DFT results

| Crystal | Symmetry | Functional | Remark | Result | measured |
|---|---|---|---|---|---|
| LaNiC2 | Amm2 | r²SCAN+D3 | - | cell volume per atom 14 Å3/atom | - |
| BiMn2O5 | Pbam | vdW-DF-cx | in its own antiferromagnetic order | total magnetic moment per atom 0.0 μ_B/atom | - |
| L12 ZrRh3 | Pm-3m | HSE06 | - | cell parameter a 3.910 angstrom | a = 3.927 Å (Cu3Au type) |
| ThOS | P4/nmm | revPBE | - | formation enthalpy -2.9 eV atom⁻¹ | - |
| C15 YIr2 | Fd-3m | rev-vdW-DF2 | - | cell volume per atom 18 Å3/atom | volume 17.58 Å³/atom (diffraction) |
| FeOCl | Pmmn | PBE0 | - | calculated minimum direct band gap 4.13 eV | - |
| rutile TiO2 | - | PBEsol | - | elastic modulus C33 500 GPa; elastic modulus C44 120 GPa; elastic modulus C66 229 GPa | C33 484 GPa (single crystal, 300 K), C44 125 GPa (rutile, single crystal, 293 K), C66 194 GPa (rutile, single crystal, 293 K) |
| TlBiTe2 | R-3m | r²SCAN+rVV10 | - | calculated minimum direct band gap 0.55 eV | - |
| halite (NaCl) | - | HSE06+D3 | of the electrons alone, at long wavelengths | refractive index n 1.56; linear birefringence 0.000 | refractive index 1.544 (halite, cubic, at 589 nm) |
| Ca3Ga3TaSi2O14 | P321 | HSE06+D3 | - | calculated minimum direct band gap 6.08 eV | - |
| Ta2NiS5 | Cmcm | PBE+D3 | - | cell volume per atom 19 Å3/atom | - |
| Co3Al2Si3O12 | Ia-3d | optB86b-vdW | - | calculated bandgap energy 1.0 eV | - |